DFT results

crystal & space group & system & theory & remark & result & experiment \\
\hline
K6Co2O5 & P42/mnm & - & r2SCAN+rVV10 & - & energy of formation -1.37 eV/atom & - \\
TiV2 & P-3m1 & - & r2SCAN meta-GGA & - & volume 15.1 Å³/atom & - \\
NiVO4 & C2/m & - & r2SCAN+U & - & energy of formation -1.70 eV/atom & - \\
Ba3Al3N5 & P-1 & - & HSE06 hybrid DFT & - & computed least direct gap 2.95 eV & - \\
TaAsTe(010) slab & Immm & - & r2SCAN+rVV10 & - & work function 4.86 eV & - \\
ZnBeGe2N4(102) slab & I-42m & - & r2SCAN meta-GGA & - & ionization energy 6.05 eV & - \\
Zr2Ni2In & P4/mbm & - & r2SCAN meta-GGA & - & shear modulus 65 GPa; Young's modulus 168 GPa & - \\
ScPd2B & P6222 & (11-22) surface & r2SCAN meta-GGA & - & surface energy 1.82 J/m2 & - \\
Mn2CoAl2B2 & Cmmm & - & r2SCAN meta-GGA & - & net moment 0.00 μB/atom & - \\
Sc3MgCu4 & R-3m & - & r2SCAN meta-GGA & - & energy of formation -0.23 eV/atom & - \\
Ag3AsSe4(120) slab & Pmn21 & - & r2SCAN meta-GGA & perhaps lowered by a distortion & surface energy 0.19 J/m2 & - \\
rock-salt BaO & Fm-3m & - & r2SCAN meta-GGA & - & energy of formation -2.76 eV/atom & formation enthalpy = -133.4 kcal/mol (rock-salt, 298 K) \\
Ti5NbC3 & C2/m & - & r2SCAN meta-GGA & - & bulk modulus 148 GPa & - \\
Sr(H2PO2)2 & C2/c & - & HSE06 hybrid DFT & - & computed least direct gap 7.14 eV & - \\
V3MoO6 & R3 & - & r2SCANh & - & computed band gap 1.15 eV & - \\
Ba3V2O8 & R-3m & - & r2SCAN+rVV10 & - & shear modulus 38 GPa; Young's modulus 99 GPa & - \\
NbNi12Sb3(001) slab & P4/mmm & - & r2SCAN meta-GGA & - & surface energy 1.49 J/m2 & - \\
triiodoborane & P63/m & - & rev-vdW-DF2 & - & energy of formation -0.01 eV/atom & formation enthalpy = -37 kJ/mol, or -0.0959 eV/atom \\
iron monoaluminide(102) slab & P4/mmm & - & r2SCAN meta-GGA & - & work function 4.39 eV & - \\
GdNi7O12 & Im-3 & - & r2SCAN+DMFT at 600 K, paramagnetic & - & largest instantaneous local moment along one axis by DMFT 1.37 μB; paramagnet's largest lasting local moment along one axis by DMFT 1.07 μB; gap of the paramagnet by DMFT 0.0 eV & - \\
ThSc2 & R-3m & (10-11) surface & r2SCAN meta-GGA & - & surface energy 1.15 J/m2 & - \\
InAl4Sb5 & I-4 & - & r2SCAN+rVV10 & - & bulk modulus 55 GPa & - \\
TaMnCo4(210) slab & F-43m & - & r2SCAN meta-GGA & - & work function 4.20 eV & - \\
orthorhombic barium silicide & - & - & r2SCAN+rVV10 & - & density 3.70 g/cm³; energy above competing phases -20 meV/atom; cohesive energy 4.42 eV/atom & density = 3.54 g/cm³ (orthorhombic BaSi2 type) \\
Bi2Ta3S6 & P63/mcm & - & r2SCAN meta-GGA & - & shear modulus 28 GPa; Young's modulus 75 GPa & - \\
Hg4SiS6 & Cc & - & r2SCAN meta-GGA & - & volume 23.9 Å³/atom & volume = 22.96 Å³/atom (diffraction) \\
TiTa4 & C2/m & - & r2SCAN meta-GGA & - & shear modulus 47 GPa; Young's modulus 130 GPa & - \\
CdI2-type SiS2 & P-3m1 & (0001) surface & r2SCAN+rVV10 & - & ionization energy 6.76 eV & - \\
barium zinc oxide(11-22) slab & P3121 & - & r2SCAN meta-GGA & - & surface energy 0.93 J/m2 & - \\
NbV3O8 & Cm & - & r2SCAN meta-GGA & - & net moment 0.33 μB/atom & - \\
ScCoGe3 & Cmmm & (111) surface, no spin & r2SCAN meta-GGA & - & work function 4.25 eV & - \\
GaAsO4·H2O & P-1 & - & r2SCAN meta-GGA & - & energy of formation -1.44 eV/atom & - \\